DFT results

- gallium telluride (GaTe) (space group R3m, no. 160): r²SCAN+rVV10 average volume per atom 30.4 A^3/atom; vs measured: GaTe (C2/m): volume 29.94 Å³/atom (diffraction)
- cesium potassium magnesium fluoride (Cs₂K₃Mg₄F₁₃) (space group I4/mmm, no. 139): r²SCAN+rVV10 average volume per atom 14.2 A^3/atom